formula, symmetry, system, functional, remark, result, measured
TlGa2As3, I-4m2, -, PET-OMat-S (machine-learned potential), without LO-TO splitting, ω_max(Γ) 237 cm-1, -
cubic perovskite TiSrO₃, -, +1.5% biaxial strain in the (001) plane, DFT (PBEsol), without LO-TO splitting, ω_max(Γ) 535 cm-1, "unstrained TiSrO3 (cubic perovskite, Pm-3m): highest zone-centre phonon = 546 cm⁻¹ (earlier experimental reports)"
AuInP₂, "R3m, rhombohedral", -, PW91, -, electronic density of states near the Fermi level (within about 0.2 eV) 0.542 states/eV per atom; Fermi-surface average of v_F 6.175 10⁵ m/s, -
Sn₂Au₃Ni₃, "P6̄m2, hexagonal", -, MACE-MPA-0 (machine-learned potential), -, E_form 0.0 eV atom⁻¹, -